First-principles data

DFT-HSE06 run on ordered RbCl₀.₈I₀.₂ (C2/m) finished: calculated smallest direct gap = 5.004 eV
DFT-HSE06 run on BrIPb(010) (Pnma), 11.2 Å thin film finished: calculated smallest direct gap = 3.427 eV
DFT-PBEsol run on Pb₄Se₂SnTe₃(010) (C2/m), 4.4 Å thin film finished: calculated smallest direct gap = 1.147 eV
HISS run on ordered CdS₀.₆Te₀.₄(11-20) (R3m), 6.4 Å thin film finished: calculated smallest direct gap = 2.675 eV
optPBE-vdW run on SbScTe (Pnma) (remark: doubtful: the gap is so narrow that the bands may be crossed or inverted) finished: calculated smallest direct gap = 0.464 eV
HISS+SOC run on BiKSeTe(11-20) (R3m), 6.6 Å thin film finished: calculated smallest direct gap = 1.027 eV
HSE06@PBE run on tetragonal CsAuBr3 perovskite (I4/mmm) finished: calculated smallest direct gap = 1.077 eV [expt.: band gap 1.6 eV (optical measurement)]
HSE03 run on GeHfNi(110) (F-43m), 8.2 Å thin film finished: calculated smallest direct gap = 0.445 eV
DFT-HSE06 run on F₈HfSn₂ (C2/m), 2D form, number of layers: 1 finished: calculated smallest direct gap = 6.147 eV
DFT-HSE06 run on InAlTe3 (Cc) finished: calculated smallest direct gap = 1.842 eV
DFT-PBEsol run on Al₄AsN₂P(11-20) (P3m1), 5.3 Å thin film finished: calculated smallest direct gap = 1.418 eV
DFT-HSE06 run on CsS₂SeTi(100) (P-1), 21.5 Å thin film finished: calculated smallest direct gap = 1.844 eV
EV93 run on ordered Mg₀.₂Cd₀.₈S(11-20) (R3m), 4.1 Å thin film finished: calculated smallest direct gap = 2.563 eV
DFT-HSE06 run on Ba₂CdO₆Te(110) (Fm-3m), 11.8 Å thin film finished: calculated smallest direct gap = 2.530 eV [expt.: bulk Ba2CdO6Te (I4/m): band gap 3.3 eV (powder, diffuse reflectance)]
r2SCAN+D3(BJ) run on Br₂Sr₂Te (R-3m), 2D form, 3-layer stack finished: calculated smallest direct gap = 3.764 eV
DFT-HSE06 run on ordered In₀.₂Al₀.₈P(100) (I-4), 17.5 Å thin film finished: calculated smallest direct gap = 1.436 eV
HSEsol run on Cd₂PoS(110) (I-42d), 4.4 Å thin film finished: calculated smallest direct gap = 2.605 eV
HSE12 run on AlCaHSi(11-20) (P3m1), 4.1 Å thin film finished: calculated smallest direct gap = 1.765 eV
DFT-HSE06 run on CCaFO₃Rb(11-20) (P-6m2), 5.1 Å thin film finished: calculated smallest direct gap = 5.308 eV
DFT (LDA) run on N₃Sc₂Y(100) (P2₁/m), 16.9 Å thin film finished: calculated smallest direct gap = 0.413 eV
DFT-HSE06 run on ScAlO3, (010) film, about 8 Å thick (on the ordered crystal's own axes), with In for the outermost Sc finished: calculated smallest direct gap = 3.152 eV
DFT-HSE06 run on CdMgTe₃Zn(010) (Imm2), 8.9 Å thin film finished: calculated smallest direct gap = 2.630 eV
WC run on Bi₂Ca₂SSr₂(100) (I4/mmm), 5.2 Å thin film finished: calculated smallest direct gap = 1.415 eV
HISS run on AlGa₂N₂P(100) (Imm2), 8.5 Å thin film finished: calculated smallest direct gap = 3.135 eV
rev-vdW-DF2 run on Ga₄In₂Se₃Te₃ (Cm), 2D form, 2-layer stack finished: calculated smallest direct gap = 1.153 eV
HISS run on BaCd₂K₂Te₄(010) (C2/m), 4.6 Å thin film finished: calculated smallest direct gap = 2.843 eV
DFT-PBEsol run on ordered Mg₀.₂Hg₀.₄Zn₀.₄Te(11-20) (R3m), 4.5 Å thin film finished: calculated smallest direct gap = 1.913 eV
mBEEF run on Ag₂GeIn₂O₆(110) (C2/m), 9.4 Å thin film finished: calculated smallest direct gap = 1.095 eV
DFT-HSE06 run on IO₂PbSb (Cmcm) finished: calculated smallest direct gap = 2.700 eV [expt.: IO2PbSb (alloy, I4/mmm): band gap 2.48 eV (UV/Vis diffuse reflectance)]
DFT-PBEsol run on CuLaSe₃Sr(010) (P2₁/m), 6.2 Å thin film finished: calculated smallest direct gap = 1.092 eV
sX-LDA run on AsP₅ (Cm), 2D form, 3-layer stack finished: calculated smallest direct gap = 0.785 eV
DFT-HSE06 run on AsSSc(100) (P4/nmm), 7.3 Å thin film finished: calculated smallest direct gap = 1.199 eV